When Ti₂ZrRuN₄ (P6̄m2) is calculated with r2SCAN, the lattice parameter along the a axis is 2.983 angstrom, the c-axis lattice parameter is 10.89 angstrom, the mass per unit volume is 6.806 g/cm3, the avg. NN distance rNN is 2.143 angstrom, the shortest bond length from Ru to its first coordination sphere is 2.289 angstrom and the distance from Ru to its farthest first-shell neighbor is 2.289 angstrom.

When GaBNSb (P3m1) (under 1.5 GPa pressure) is calculated with r2SCAN+rVV10, the density of states N(E) averaged over approximately EF ± 0.4 eV is 0.136 states/eV per atom.

We ran rVV10 on SiSb₄Se₇ (P3̄m1) and found that its GH is 25.48 GPa, its Young's modulus (Voigt–Reuss–Hill average) is 63.40 GPa, its elastic constant C11 is 89.37 GPa, its elastic constant C12 is 23.97 GPa, its elastic constant C13 is 25.82 GPa and its elastic constant C33 is 52.33 GPa.

We ran EAM (force field) on PtCo3Pd (Imm2) and found that its GH is 59.77 GPa, its Young's modulus (Voigt–Reuss–Hill average) is 163.6 GPa, its Poisson's ratio (Voigt–Reuss–Hill average) is 0.369, its polycrystalline longitudinal sound velocity is 4.781 km/s, its polycrystalline transverse sound velocity is 2.179 km/s and its ΘD (elastic) is 314.1 K.

When NaZn₄As₃ (R3̄m) (ε_[112̄0] = +1.6%, uniaxial) is calculated with rMS-RPBEl, the calculated energy band gap is 0.00 eV.

When RbCrS₂O₈ (P3̄) (under +2.4% shear between [0001] and [11̄00]) is calculated with HSE06, the avg. NN distance rNN is 1.628 angstrom, the shortest bond length from S to its first coordination sphere is 1.439 angstrom and the distance from S to its farthest first-shell neighbor is 1.473 angstrom.

We ran PBEsol on Fe₂Pd₅ (Immm) and found that its mass per unit volume is 11.01 g/cm3, its avg. NN distance rNN is 2.664 angstrom, its lattice parameter along the a axis is 2.714 angstrom, its lattice parameter b is 3.725 angstrom, its c-axis lattice parameter is 19.21 angstrom and its average nearest-neighbor distance at the 12-coordinate Pd site is 2.703 angstrom.

We ran r2SCAN on Ru₃Pt (Imm2) (under +1.5% shear between [100] and [010]) and found that its density of states N(E) averaged over approximately EF ± 0.2 eV is 1.043 states/eV per atom, its avg. Fermi velocity vF is 3.995 10⁵ m/s, its strain energy is 1.119 meV/atom and its τ is 1.727 GPa.

We ran rev-vdW-DF2 on PtSi2O4 (P21/c) (-3% uniaxial strain along [100], other dimensions held) (remark: doubtful) and found that its mh* (harmonic average over directions) is 0.685 m0.

When In₄C₂SSe (I4̄) is calculated with PET-OMat-S+D3(BJ) (machine-learned potential), the min. optical phonon freq. at Γ (imag. as negative) is 62.44 1/cm.

When PbS (lead sulfide) (I4/mmm) is calculated with LDA, the volume is 24.9 Å3/atom. Experiment gives PbS (Fm-3m) a volume of 26.15 Å³/atom (diffraction).

When Sr₉Cd₄Bi₉ (Pbam) (+2% (010) biaxial strain) is calculated with WC, the density of states N(E) averaged over approximately EF ± 0.4 eV is 0.309 states/eV per atom.

When Ba₆SnO₈ (Fm3̄m) (-1.5% (001) biaxial strain) is calculated with HSE06 (remark: doubtful: two programs disagree under PBEsol), the strain energy is 4.804 meV/atom.

We ran mBJ on Mg₂Ta₂O₇ (C2/m) (-1.5% [100] uniaxial strain, lateral dimensions fixed) and found that its median photon energy hν for optical transitions is 10.50 eV.

We ran r2SCAN on Y2ScZn6Al6 (Fmmm) and found that its ΘD (elastic) is 436.0 K.

When FePtGa2 (P4/mmm) is calculated with LDA (remark: doubtful: it includes the strain energy of another functional's geometry), the ΔEf is -0.37 eV atom⁻¹.

We ran HSE06 on CsLi₂Cl₃ (P4̄m2) and found that its K0 is 21 GPa.

We ran r2SCAN on Pb₂SiC (R3m) (under 1 GPa pressure) and found that its lattice parameter along the a axis is 3.373 angstrom, its c-axis lattice parameter is 52.15 angstrom, its mass per unit volume is 8.814 g/cm3, its avg. NN distance rNN is 2.371 angstrom, its shortest bond length from Si to its first coordination sphere is 1.771 angstrom and its distance from Si to its farthest first-shell neighbor is 2.003 angstrom.

We ran EAM (force field) on TaTiCo₂ (P4/mmm) (ε_[001] = -1.5%, uniaxial) and found that its volume is 14.1 Å3/atom.

When an ultrathin sheet of GeSb₂Te₄ (GST124) (uniaxial strain of +1% parallel to the shortest primitive vector) is calculated with PBEsol (remark: doubtful), the EA is 4.77 eV.

When NaCu₃ZrSe₂S₂ (Cmm2) is calculated with PBEsol, the calculated direct band gap is 1.536 eV.

We ran LDA on CdMg₅S₆ (P3m1) and found that its calculated energy band gap is 2.25 eV.

When V10Ru (C2/m) (+1% biaxial strain in the (001) plane) is calculated with PET-OMat-S (machine-learned potential), the volume is 13.5 Å3/atom.

We ran MACE-MPA-0 (machine-learned potential) on LaAuPb (P63mc) (+1.5% shear strain between [1-100] and [0001]) and found that its strain energy is 0.698 meV/atom and its τ is 0.539 GPa.